Calculated properties

| Formula | Symmetry | Case | Method | Atomic volume [Å³/atom] | observed |
|---|---|---|---|---|---|
| L12 Pt3Al | - | - | GGA-PBE | 15.0 | - |
| ThCr2Si2-type BaZn2As2 | - | - | GGA-PBEsol | 21.9 | BaZn2As2 (Pnma): volume 23.19 Å³/atom (diffraction) |
| CuAl2-type Zr2Ni | - | under biaxial strain of -1.5% in the (100) plane | CHGNet 0.3.0 (machine-learned potential) | 18.6 | unstrained Zr2Ni (I4/mcm): volume 18.32 Å³/atom (diffraction) |
| face-centered cubic palladium | - | under biaxial strain of +1% in the (001) plane | GFN1-xTB (tight binding) | 15.9 | unstrained Pd (Fm-3m): volume 14.75 Å³/atom (diffraction) |
| CaCu5-type LaCo5 | P6/mmm | -1% uniaxial strain along [1-100] | PET-OMat-S (machine-learned potential) | 14.4 | unstrained LaCo5 (P6/mmm): volume 14.96 Å³/atom (diffraction) |
| NbW2Mo3 | Cmm2, orthorhombic | under biaxial strain of +1.5% in the (010) plane | PET-MAD-S 1.6 (machine-learned potential) | 16.5 | - |
| Zr2CoNiIn | Cmmm | +0.75% biaxial strain in the (001) plane | PET-OMat-S (machine-learned potential) | 17.3 | - |
| Te | P3221 | - | PBEsol+D3(BJ) | 30.3 | - |
| FeSi-type RuSi | P213 | - | GGA-PBE | 13.3 | - |
| ordered CdS0.5Se0.5 | P3m1, trigonal | under biaxial strain of -4.5% in the (0001) plane | LDA | 24.4 | - |
| K6CdCl8 | Fm-3m, cubic | - | GGA-PBE | 33.2 | - |
| Zr2AlN | P6_3/mmc, hexagonal | under biaxial strain of +2.4% in the (0001) plane | GGA-PBE | 17.2 | - |
| B2 RuTi | - | - | GGA-PBEsol | 14.1 | volume 14.42 Å³/atom (diffraction) |
| FePd3Cu3Al | P-4m2, tetragonal | under biaxial strain of +2.4% in the (001) plane | EAM (force field) | 13.8 | - |
| Sr2ZnBi2 | Ibam, orthorhombic | - | GGA-PBE | 34.3 | - |
| RuTa3O8 | R-3 | - | GGA-PBEsol | 10.4 | - |